Computed values

Compound, Symmetry, System, Theory, Remark, Result, measured
ZrNbNi12Sb2, I4/mmm, -, PET-OMat-S (machine-learned potential), -, formation energy -0.2 eV/atom, -
PuTl3, Pm-3m, -, PBEsol+SOC, -, net magnetic moment 0.0 μB/atom, -
monoclinic Ba2BiTaO6, -, -, PBE0, -, calculated smallest direct gap 4.311 eV, "Ba2BiTaO6 (R-3): band gap = 3.2 eV (film, 40 nm, optical absorption)"
La8Sb3As2S3, C2/m, -, PET-OMat-S (machine-learned potential), -, volume 30 Å³/atom, -
FePt3, I4/mmm, -, SevenNet-l3i5 (machine-learned potential), not the ground state, volume 15 Å³/atom, FePt3 (Pm-3m): volume = 14.42 Å³/atom (diffraction)
ZrTiSe4, P2/m, -, DFT (LDA), -, density of states within about 0.2 eV of the Fermi level 0.254 states/eV per atom, -
Li6UO6, R-3m, "+3% uniaxial strain along [1-100], other dimensions held", DFT-r2SCAN, -, lowest optical phonon at the zone centre (negative if imaginary) 72.25 cm⁻¹; mean electronic relative permittivity 3.023; long-wavelength refractive index (mean over directions) 1.739, -
MgCrO3, Cmcm, -, DFT-HSE06, -, net magnetic moment 0.4 μB/atom, -
C5H5NO3S, P2_1/c, -, HSE06+D3(BJ), -, volume 10 Å³/atom, "volume = 10.26 Å³/atom (298 K, diffraction)"
ordered MgAs0.5P3.5, P1, -1% uniaxial strain along [001], DFT-HSE06, -, volume 20 Å³/atom, -
ScIn2S4, Imma, -, DFT-PBEsol, -, volume 23 Å³/atom, -
Tl5AuO2Se, P4/mmm, -, WC, -, density of states within about 0.2 eV of the Fermi level 0.238 states/eV per atom, -
SrPd5, F-43m, -, PET-OMat-S (machine-learned potential), -, bulk modulus 104 GPa, -
C11H7N, P2_1, +0.75% biaxial strain in the (001) plane, r2SCAN+D4, -, mean electron effective mass 3.19 m_e, -
SnPb3O6, R3, -, rev-vdW-DF2, -, shear modulus (Hill average) 24.81 GPa; Young's modulus (Hill average) 64.72 GPa; elastic constant C11 150.7 GPa; elastic constant C12 79.50 GPa; elastic constant C13 45.26 GPa, -
K3Ag3SbAs, R3m, -, DFT-r2SCAN, -, onset of strong absorption (10 per μm) 1.939 eV; reflectance at 589 nm 35.31 %; refractive index at 589 nm 3.808; extinction coefficient at 589 nm 0.654; refractive index at 193 nm 1.038; extinction coefficient at 193 nm 1.115, -